V4Pd4AgAu3 [C2] by DFT-r2SCAN → average DOS within approximately ±0.4 eV of the Fermi level 0.842 states/eV per atom, spin polarization near EF 42.16 %, maximum local spin moment 1.724 μB
Nb11Ru [Immm], +3% axial strain in the [010] direction by DFT-PBEsol → average DOS within approximately ±0.4 eV of the Fermi level 1.100 states/eV per atom, strain energy 9.621 meV atom⁻¹, uniaxial tensile stress (negative in compression) 6.280 GPa
V3Te4 [R-3] by DFT-r2SCAN → average DOS within approximately ±0.4 eV of the Fermi level 0.851 states/eV per atom
W3ZrS6Te2 [Imm2] by HSE06+D3(BJ) → average DOS within approximately ±0.4 eV of the Fermi level 0.233 states/eV per atom
Ti2TaNbCo2Al10 [I4/mmm] by DFT (LDA) → average DOS within approximately ±0.4 eV of the Fermi level 0.804 states/eV per atom
Nb4MnRu [Pmma] by DFT (LDA) → average DOS within approximately ±0.4 eV of the Fermi level 0.799 states/eV per atom
CTe2 [Ibam], at a pressure of 6 GPa by r²SCAN+D3(BJ) → average DOS within approximately ±0.4 eV of the Fermi level 0.381 states/eV per atom
hexagonal Mn5Ge3 [P63/mcm], +2.4% biaxial strain in the (0001) plane by DFT-PBEsol → average DOS within approximately ±0.4 eV of the Fermi level 0.778 states/eV per atom, spin polarization near EF -5.30 %, maximum local spin moment 2.936 μB, strain energy 16.38 meV atom⁻¹, mean in-plane stress (negative in compression) 8.321 GPa; vs expt.: Mn5Ge3 (P63/mcm): ordered moment = 3.32 μB (for Mn, roughly, the larger of two Mn sites, at 5 K, by neutron diffraction, on a powder)
PdCuIn [P-6m2] by DFT-r2SCAN → average DOS within approximately ±0.4 eV of the Fermi level 0.321 states/eV per atom
TaW2Mo5 [I4/mmm] by DFT-PBEsol → average DOS within approximately ±0.4 eV of the Fermi level 0.487 states/eV per atom
YNiO3 [Pnma] by BEEF-vdW → average DOS within approximately ±0.4 eV of the Fermi level 0.262 states/eV per atom, spin polarization near EF 7.40 %, maximum local spin moment 0.696 μB; vs expt.: YNiO3 (phase not stated): ordered moment = 1.4 μB (for Ni, Ni2+ site, expanded octahedra, neutron diffraction)
PtPd3Ni4 [Cm], spin polarization neglected by DFT-r2SCAN → average DOS within approximately ±0.4 eV of the Fermi level 1.958 states/eV per atom
CrCu2 [I4/mmm] by PBEsol+SOC → average DOS within approximately ±0.4 eV of the Fermi level 0.658 states/eV per atom, maximum local spin moment 3.035 μB, largest absolute orbital contribution to an atom's magnetic moment 0.016 μB
MnPt2Pd8 [C2/m], spin polarization neglected by DFT-PBEsol → average DOS within approximately ±0.4 eV of the Fermi level 1.652 states/eV per atom, total energy relative to the ferromagnetically initialized calculation 1339 meV per Mn atom
Hf2MnNi3 [R-3m], spin arrangement: tetrahedral by DFT-PBEsol → average DOS within approximately ±0.4 eV of the Fermi level 0.995 states/eV per atom, maximum local spin moment 2.170 μB, relative total energy (ferromagnetic start = 0) 92.19 meV per Mn atom
Bi2Ir2O7 [Fd-3m], +1.5% biaxial strain in the (111) plane, other dimensions held by WC → average DOS within approximately ±0.4 eV of the Fermi level 0.352 states/eV per atom, strain energy 7.356 meV atom⁻¹, mean in-plane stress (negative in compression) 6.482 GPa
La2ScTe [Cmme] by DFT-HSE06 → average DOS within approximately ±0.4 eV of the Fermi level 0.885 states/eV per atom
Ti4CdAg [Pmmn] by AM05 → average DOS within approximately ±0.4 eV of the Fermi level 0.826 states/eV per atom
HfZr3P4 [P-3m1], P-3m1 ordered phase, 5% dissimilar pairs by DFT-PBEsol → average DOS within approximately ±0.4 eV of the Fermi level 0.290 states/eV per atom, energy difference ΔE with respect to the P3m1 ordered configuration 0.891 meV atom⁻¹
Co2PtPd [P4/mmm], ferromagnetic by DFT (LDA) → average DOS within approximately ±0.4 eV of the Fermi level 1.236 states/eV per atom, spin polarization near EF -56.43 %, maximum local spin moment 1.848 μB
C18H10F2N2O4 [P-1], at a pressure of 3 GPa by rVV10 → average DOS within approximately ±0.4 eV of the Fermi level 0.080 states/eV per atom
HfTi2PdNi3P4 [Pm], biaxially strained by +1% in the (001) plane by DFT-PBEsol → average DOS within approximately ±0.4 eV of the Fermi level 0.388 states/eV per atom, strain energy 2.602 meV atom⁻¹, mean in-plane stress (negative in compression) 2.915 GPa
Cu8Ag3 [C2/m] by DFT-PBEsol → average DOS within approximately ±0.4 eV of the Fermi level 0.290 states/eV per atom
IrRh5Al8 [P2/m], -1.5% biaxial strain in the (001) plane by DFT-r2SCAN → average DOS within approximately ±0.4 eV of the Fermi level 0.394 states/eV per atom, mean in-plane stress (negative in compression) -4.854 GPa